Simulation summary

At the PBEsol level, AgAuS (#63) shows a calculated smallest direct gap of 0.384 eV. According to HSE06@PBE, GeC (#166) (+2.4% (0001) biaxial strain, out-of-plane dimension fixed) has a calculated smallest direct gap of 2.070 eV. At the rSCAN level, α-LiAlO2 (pressure: 3 GPa) shows a calculated smallest direct gap of 7.944 eV. According to HSEsol, ScGaAlN3 (#156) has a calculated smallest direct gap of 3.256 eV. According to PBE+D4, CaCd2P2 (#164) (under biaxial strain of +2.4% in the (0001) plane) has a calculated smallest direct gap of 0.718 eV. Measurements on unstrained CaCd2P2 (P-3m1) find a band gap of 1.58 eV (powder, photoluminescence). According to PBEsol, rhombohedral BaTiO3 (ε_[0001] = +3%, uniaxial) has a calculated smallest direct gap of 2.803 eV. When unstrained BaTiO3 (tetragonal, P4mm) is measured, the smallest direct gap is 3.05 eV (single crystal, 298 K, from k^2 extrapolation, optical absorption edge). According to r2SCAN, NaCl-type LaP (remark: doubtful: the gap is so narrow that the bands may be crossed or inverted) has a calculated smallest direct gap of 0.352 eV. At the PBE0@PBE level, zinc-blende ZnSe (F-43m) shows a calculated smallest direct gap of 3.104 eV. In the lab, it shows a band gap of 2.58 eV (298 K).